{"compound": "Al2 C1 Mo4 N1", "space_group": "P3̄m1", "system": "Zn at the Al position, with 25% zinc", "method": "PBEsol", "D(E) averaged from about 0.4 eV below to about 0.4 eV above EF [states/eV per atom]": 0.703}
{"compound": "S7 Te1 W4", "space_group": "Cm", "system": "freestanding sheet, 2-layer-thick film", "method": "HSE06@PBE", "remark": "doubtful", "ionization potential [eV]": 5.81}
{"compound": "(112̄0)-oriented Hg2 S5 Zn3 surface", "space_group": "R3m", "system": "5.9 Å thick layer", "method": "r2SCAN", "CBM depth below vacuum [eV]": 4.09}
{"compound": "(112̄0)-oriented 4H-zinc monosulfide surface", "system": "7.6 Å thick layer", "measured": "ZnS (zincblende, F-43m): electron affinity = 3.9 eV", "method": "HSE06@PBE", "CBM depth below vacuum [eV]": 3.13}
{"compound": "alpha-diplatinum silicide", "system": "neutral Pt-on-Si antisite, 24-atom simulation cell, Pt-rich chemical potentials", "method": "PET-MAD-S 1.6 (machine-learned potential)", "remark": "doubtful", "formation energy [eV]": 1.60}
{"compound": "As1 Br1 W1", "space_group": "P6₃mc", "system": "freestanding sheet, 3-layer-thick film", "method": "r²SCAN+D3(BJ)", "remark": "doubtful", "work function [eV]": 6.01}
{"compound": "Au2 Ti1", "system": "(001) slab, thickness ≈ 13 Å", "method": "r2SCAN", "remark": "doubtful", "work function [eV]": 5.07}
{"compound": "(112̄0)-oriented I1 Mg1 P1 Zn1 surface", "space_group": "P3m1", "system": "8.5 Å thick layer", "method": "PBE", "remark": "doubtful: it includes the strain energy of another functional's geometry", "surface energy per unit area [J/m²]": 0.27}
{"compound": "Hf2 N3 Zr2", "space_group": "R3m", "system": "neutral N vacancy (site 3 of 3), 28-atom host supercell", "method": "PBEsol", "mean radial displacement of the defect's first coordination shell (positive outward) [Å]": 0.037, "largest host-atom relaxation distance [Å]": 0.067}
{"compound": "1T-platinum(IV) selenide", "system": "freestanding sheet, 1L", "method": "LDA", "CBM depth below vacuum [eV]": 4.62}
{"compound": "Hf2 N3 Ti1", "space_group": "Immm", "method": "PET-MAD-S 1.6 (machine-learned potential)", "enthalpy of formation [eV atom⁻¹]": -1.93}
{"compound": "(010)-oriented Nb1 W2 surface", "space_group": "Fmmm", "system": "11.4 Å thick layer", "method": "PBE", "work function [eV]": 4.64}
{"compound": "(101̄0)-oriented Ag1 Li6 Zn1 surface", "space_group": "R3̄m", "system": "5.2 Å thick layer", "method": "PBE", "work function [eV]": 2.34}
{"compound": "Ni1 Pt3 Si4", "space_group": "P2₁/m", "method": "SevenNet-0 (machine-learned potential)", "Hill-averaged shear modulus GH [GPa]": 32.17, "isotropic Young's modulus in the Voigt–Reuss–Hill (VRH) scheme [GPa]": 90.48, "isotropic Poisson ratio (VRH)": 0.406, "isotropic aggregate VP [km s⁻¹]": 4.357, "shear sound speed (polycrystalline) [km s⁻¹]": 1.731, "Debye temperature ΘD from the average sound velocity [K]": 238.8}
{"compound": "(112̄0)-oriented Cd1 Mg2 O4 Zn1 surface", "space_group": "R3m", "system": "4.7 Å thick layer", "method": "PBE", "CBM depth below vacuum [eV]": 4.08}
{"compound": "Ge1 O4 Si1", "space_group": "P2", "method": "PBEsol", "V/N [Å³/atom]": 13.2}
{"compound": "(112̄0)-oriented Al1 B1 N2 surface", "space_group": "R3m", "system": "7.1 Å thick layer", "method": "PBEsol+D3(BJ)", "remark": "doubtful: it includes the strain energy of another functional's geometry", "surface energy per unit area [J/m²]": 1.88}
{"compound": "WV2MoO10", "space_group": "P-4", "system": "sheet, 1 layer", "method": "PBE+D3(BJ)", "ionization potential [eV]": 5.74}
{"compound": "Ag1 Al1", "space_group": "R3̄m", "method": "LDA (VWN)", "remark": "doubtful", "D(E) averaged from about 0.4 eV below to about 0.4 eV above EF [states/eV per atom]": 0.350}
{"compound": "(010)-oriented C1 Hf2 N2 Ti1 surface", "space_group": "Imm2", "system": "6.8 Å thick layer", "method": "r2SCAN", "D(E) averaged from about 0.2 eV below to about 0.2 eV above EF [states/eV per atom]": 0.273}
{"compound": "SnPtSe4", "space_group": "P2/m", "system": "sheet, 2 layers", "method": "LDA", "ionization potential [eV]": 5.53}
{"compound": "(112̄0)-oriented Al1 Bi2 O6 Ti1 surface", "space_group": "R3̄", "system": "5.5 Å thick layer", "method": "PBEsol", "average nearest-neighbor distance ⟨dNN⟩ [Å]": 1.888, "slab thickness between the outermost nuclei [Å]": 4.815, "shortest nearest-neighbor distance [Å]": 1.715}
{"compound": "rhombohedral tungsten(IV) sulfide", "measured": "volume = 17.74 Å³/atom (diffraction)", "method": "PBEsol+D3(BJ)-ATM+SOC", "V/N [Å³/atom]": 16.6}
{"compound": "GaAlSb2", "space_group": "R3m", "system": "neutral Ga vacancy, 28-atom cell, from the pure elements", "method": "PBEsol", "remark": "doubtful", "formation energy [eV]": 2.32}
{"compound": "(311)-oriented Co1 Cu2 surface", "space_group": "Fm3̄m", "system": "8.2 Å thick layer", "method": "r2SCAN", "net spin moment [μB/atom]": 0.64}
{"compound": "(100)-oriented chalcostibite copper antimony disulphide surface", "system": "9.0 Å thick layer", "method": "PET-OMat-S (machine-learned potential)", "surface energy per unit area [J/m²]": 0.37}
{"compound": "C3 Si1", "space_group": "P4̄m2", "method": "PET-OMat-S (machine-learned potential)", "remark": "doubtful: the cell and its end members may not have kept one structure", "ΔE_mix vs. Fd3̄m C and Fd3̄m Si [meV atom⁻¹]": 419.3}
{"compound": "alpha-germanium(II) sulfide", "system": "freestanding sheet, 1L", "method": "rSCAN", "remark": "doubtful", "average electron effective mass [mₑ]": 0.29}
{"compound": "(100)-oriented Mo1 W4 surface", "space_group": "C2/m", "system": "6.4 Å thick layer", "method": "LDA", "D(E) averaged from about 0.2 eV below to about 0.2 eV above EF [states/eV per atom]": 1.003}
{"compound": "MgAl2", "space_group": "P-3m1", "system": "(0001) surface, 7.2 Å film", "method": "PBEsol", "average nearest-neighbor distance ⟨dNN⟩ [Å]": 2.960, "slab thickness between the outermost nuclei [Å]": 4.942, "shortest nearest-neighbor distance [Å]": 2.960}
{"compound": "(010)-oriented Al2 As1 Ga1 P2 surface", "space_group": "Imm2", "system": "5.9 Å thick layer", "method": "PBEsol+D3(BJ)", "ionization potential [eV]": 5.27}
{"compound": "InGaAs2", "space_group": "Pmn21", "system": "(100) surface, 8.3 Å film", "method": "LAK", "remark": "doubtful: it includes the strain energy of another functional's geometry", "surface energy per unit area [J/m²]": 0.59}